Computed values

When LaIrAl3 (I4mm) is calculated with r2SCAN meta-GGA, the E_f is -0.8 eV/atom. We ran PBEsol+SOC on ScIrCoGa (F-43m) and found that its density of states within about 0.2 eV of the Fermi energy is 0.281 states/eV per atom. When CsLiSnF6 (P312) is calculated with r2SCAN meta-GGA, the volume is 18 Å³ per atom. We ran r2SCAN meta-GGA on bixbyite gallium sesquioxide and found that its lattice constant a is 9.264 Å, its crystallographic density D_x is 6.264 g/cm^3, its mean NN distance is 1.938 Å, its minimum first-shell coordination distance d_min of O is 1.932 Å and its maximum distance from O to its first-shell neighbors is 2.046 Å. Measurements on Ga2O3 (Ia-3) find a = 9.255 Å (film, X-ray diffraction). Measurements on Ga2O3 (α (corundum), R-3c) find a density of 6.4762 g/cm³ (297 K, X-ray density). We ran DFT (PBEsol) on ordered Ta0.5Nb0.5P (Pmm2) (-1.5% biaxial strain in the (010) plane) (remark: without LO-TO splitting) and found that its maximum zone-center phonon frequency (no LO-TO splitting) is 411 cm^-1. We ran r2SCAN meta-GGA on ordered Ba0.5Ca0.5S2 (P2/c) and found that its hole eff. mass (directional harmonic avg.) is 0.715 mₑ and its maximum zone-centre phonon frequency ω_max of the modelled cell is 470.7 cm^-1. When CaZrZnGa (F-43m) is calculated with TPSS, the density of states within about 0.2 eV of the Fermi energy is 0.775 states/eV per atom and the average v_F is 3.314 10⁵ m/s. When Na2ZrF6 (P-31m) is calculated with DFT (PBEsol), the E_f is -3.4 eV/atom. When Cs2TeCl4Br2 (I4/mmm) is calculated with DFT (PBEsol), the Debye temperature from elastic constants is 130.0 K. We ran r2SCAN meta-GGA on CdMg2SO2 (Cm) (remark: doubtful) and found that its hole eff. mass (directional harmonic avg.) is 0.655 mₑ. When TiVMoTe6 (Cm) is calculated with r²SCAN+SOC (remark: doubtful: it includes the strain energy of another functional's geometry), the excess enthalpy over a mechanical mixture of C2/m V2MoTe6 and C2/m Ti2MoTe6 is 5.284 meV atom⁻¹. We ran r2SCAN meta-GGA on NbPt2 (Immm) (-1.6% biaxial strain in the (001) plane) and found that its minimum optical phonon frequency ω_min at the Γ point (imaginary modes negative) is 111.8 cm^-1.